Crystal, Space group, System, experimental value, Functional, Remark, Volume [Å³ per atom]
Pd2NbTi3, #123, -, -, DFT-r2SCAN, -, 16.2
beta-lead(IV) oxide, #136, ε_biax = +0.5% in the (110) plane, unstrained PbO2 (P42/mnm): volume = 13.87 Å³/atom (diffraction), DFT (LDA), -, 13.4
NiRh3Mo2, #187, -, -, DFT-r2SCAN, doubtful, 13.9
γ-magnesium orthogermanate, -, ε_biax = -2% in the (001) plane, unstrained Mg2GeO4 (Fd-3m): volume = 10.01 Å³/atom (diffraction), rigid-ion Morse (force field), -, 10.2
ordered W0.5Mo0.5S0.25Se1.75, #156, -, -, rVV10, -, 21.0
Y2ScRh3Ni3In3, Imm2, -, -, r2SCAN+rVV10, -, 16.8
Ir7Hf, #225, -, -, MACE-MPA-0 (machine-learned potential), -, 15.0
Rh2LaCa, #225, -, -, DFT-HSE06, -, 21.2
gurimite (barium orthovanadate), -, at a pressure of 12 GPa, Ba3V2O8 (R-3m) at ambient pressure: volume = 15.88 Å³/atom (diffraction), MACE-MPA-0 (machine-learned potential), -, 14.6
InCuPd2, #123, -, -, HSE03, -, 15.5
YAsO2S, #156, -, -, MACE-MPA-0+D3(BJ) (machine-learned potential), -, 15.2
Sn7Ge4Si, P3m1, +2.4% biaxial strain in the (0001) plane, -, MACE-MPA-0 (machine-learned potential), -, 30.6
cubic antiperovskite SnSr3O, -, -, -, PBEsol+D3(BJ), -, 25.5
CaIrSn3, I4mm, -, -, DFT (LDA), -, 24.2
ordered Mg0.5Hg0.5Te, #115, -, -, MS0, -, 34.1
BaHBrCl, Pm, -, -, HISS+SOC, -, 26.9